DFT results

DFT (PBEsol) run on Ga2Al3As4P (space group R3m) finished: atomic volume = 22.3 Å³/atom
DFT-LDA run on AgZn2AlS4 (space group I-42m, #121) finished: electron effective mass m* = 0.18 m_0
r2SCAN meta-GGA run on CdSnO3 (cadmium metastannate) (space group R3c, #161) finished: formation energy from the elements = -1.63 eV atom⁻¹
HSE06+D3(BJ) run on 1T-HfSe2 (space group P-3m1), -3.6% biaxial strain in the (0001) plane, other dimensions held finished: calculated band gap = 0.52 eV [lab value: unstrained HfSe2 (P-3m1): band gap = 1.1 eV]
mBEEF run on WAl (space group Cmcm, #63) finished: density of states within about 0.2 eV of the Fermi energy = 0.582 states/eV per atom, mean Fermi velocity ⟨vF⟩ = 4.110 10⁵ m/s
PET-MAD-S 1.6 (machine-learned potential) run on CsInS2 (space group R-3m, #166) finished: modulus of rigidity (Hill average) = 20.71 GPa, Hill Young's modulus EH = 54.18 GPa, elastic stiffness constant C11 = 73.08 GPa, elastic stiffness constant C12 = 39.63 GPa, elastic stiffness constant C13 = 25.82 GPa, elastic stiffness constant C33 = 95.46 GPa
MACE-MPA-0 (machine-learned potential) run on MgHfZnGa (space group Pmmm, #47), +1.5% equibiaxial strain in (010) finished: total energy per atom referenced to zero strain = 3.248 meV per atom, average in-plane stress (σxx + σyy)/2 (tensile > 0) = 1.879 GPa
HSE06 hybrid DFT run on GaPbO3 (space group P-31m), on the lattice of AlPbO3 finished: calculated Eg (direct) = 1.543 eV